Q: What does r2SCAN+U+rVV10 give for cobaltic oxide (#8)?
A: The bulk modulus is 187 GPa.

Q: What does DFT (r2SCAN) give for La4AcNi2Pd2In (Pmmm) (remark: the magnetic order is undecided)?
A: The largest atomic moment is 0.06 μB, the magnetisation is 0.01 T and the size of the spin polarisation at Fermi level is 7 %.

Task: estimate the DFT (r2SCAN) result for BeAl₂SnN₄ (#31).
Answer: bulk modulus 188 GPa

Task: estimate the r2SCAN+rVV10 result for Zn₃BeTe₄ (#156).
Answer: volume 27 Å³/atom

Task: estimate the r2SCAN+rVV10 result for the VO₂F·H₂O(102̄) surface (#4).
Answer: surface energy 0.4 J/m2

Q: What does r2SCAN+rVV10 give for Zr2NbTe3 (P-62m)?
A: The shear modulus is 63 GPa and the Young's modulus is 159 GPa.

Q: What does DFT (r2SCAN) give for Ba₂ScZr₂N₃ (#129) (remark: the magnetic order is undecided)?
A: The largest atomic moment is 0.32 μB, the magnetisation is 0.03 T and the size of the spin polarisation at Fermi level is 13 %.

Q: What does DFT (r2SCAN) give for TiSn₂O₆ (#60)?
A: The density is 6.23 g/cm³, the energy above competing phases is 20 meV/atom and the cohesive energy is 5.47 eV/atom.

Q: What does r2SCAN+rVV10 give for the Sb₃AsS₄Br₃Cl(201) surface (#1)?
A: The surface energy is 0.2 J/m2.

Task: estimate the r2SCAN+U result for Co₅PtAu₆O₁₂ (#162).
Answer: density 10.46 g/cm³, energy above competing phases 46 meV/atom and states at Fermi level 0.20 per eV per atom

Task: estimate the r2SCAN+D4 result for antimony nitride (#198).
Answer: formation energy 0.3 eV/atom

Q: What does r2SCAN+rVV10 give for Mg₄TeSe₃ (#166)?
A: The density is 4.42 g/cm³, the energy above competing phases is 34 meV/atom and the cohesive energy is 3.56 eV/atom.

Task: estimate the an estimate of Ce³⁺'s light (PBEsol ΔSCF and a learned potential's force constants, scaled to measurement) result for Na3LaH2O2 (I4/mmm).
Answer: estimated energy of Ce³⁺'s 5d-4f emission 2.07 eV

Q: What does DFT (r2SCAN) give for the Ce₃Y₅O₁₃(0001) surface (#148)?
A: The surface energy is 0.9 J/m2.

Task: estimate the r2SCAN+U+rVV10 result for copper(II) metaphosphate (#13).
Answer: formation energy -2.0 eV/atom

Q: What does DFT (r2SCAN) give for Zr₄Ta₄N₁₁ (#2)?
A: The volume is 14 Å³/atom.

Task: estimate the DFT (r2SCAN) result for Sc₂ZrWOs₄ (#123).
Answer: formation energy -0.5 eV/atom

Task: estimate the DFT (r2SCAN) result for kusachiite (copper bismuthate).
Answer: volume 15 Å³/atom
Measurements on it find a volume of 15.04 Å³/atom (diffraction).

Q: What does DFT (r2SCAN) give for the (001) surface of Nd2Ni2Al (Immm) (no spin)?
A: The work function is 2.2 eV.

Q: What does r2SCAN+rVV10 give for NaYZn₂S₄ (#164)?
A: The bulk modulus is 60 GPa.

Task: estimate the DFT (r2SCAN) result for Li4FeCoN2 (P-3m1).
Answer: largest atomic moment 2.35 μB, magnetisation 0.00 T and size of the spin polarisation at Fermi level 0.00 %

Task: estimate the r2SCAN+D4 result for V₂W₃O₁₄ (#166).
Answer: density 5.53 g/cm³ and energy above competing phases 58 meV/atom

Q: What does r2SCAN+rVV10 give for LiHoTe₂ (#227)?
A: The shear modulus is 24 GPa and the Young's modulus is 59 GPa.

Q: What does DFT (r2SCAN) give for the Ni₅AlSe(001) surface (#123) (spin polarization neglected)?
A: The work function is 4.6 eV.

Q: What does G0W0 with spin-orbit coupling give for Mg₄Te₃Se (#121)?
A: The calculated band gap is 3.8 eV.

Q: What does the study of doping limits (r2SCAN, against HSE06's band edges) give for Na₄ZnWN₄ (#23)?
A: The p-type doping limit above the valence-band top is 0.82 eV, the n-type doping limit below the conduction-band bottom is 0.46 eV and the lower doping limit is 0.46 eV.

Q: What does r2SCAN+rVV10 give for Ta₂Te₃ (#194)?
A: The energy above competing phases is 105 meV/atom and the states at Fermi level is 0.37 per eV per atom.

Q: What does DFT (r2SCAN) give for Sc2Ti2Cu2C3 (P-3m1)?
A: The formation energy is -0.5 eV/atom.

Q: What does r2SCAN+rVV10 give for beryllium molybdate (#82)?
A: The bulk modulus is 8 GPa.

Task: estimate the DFT (r2SCAN) result for HfNi4Zn (F-43m).
Answer: volume 12 Å³/atom

Q: What does DFT (r2SCAN) give for the ZrCo₂GaAl₄(114) surface (#139)?
A: The surface energy is 1.9 J/m2.

Q: What does DFT (r2SCAN) give for the (10-10) surface of Pt2In3 (P-3m1)?
A: The surface energy is 1.0 J/m2.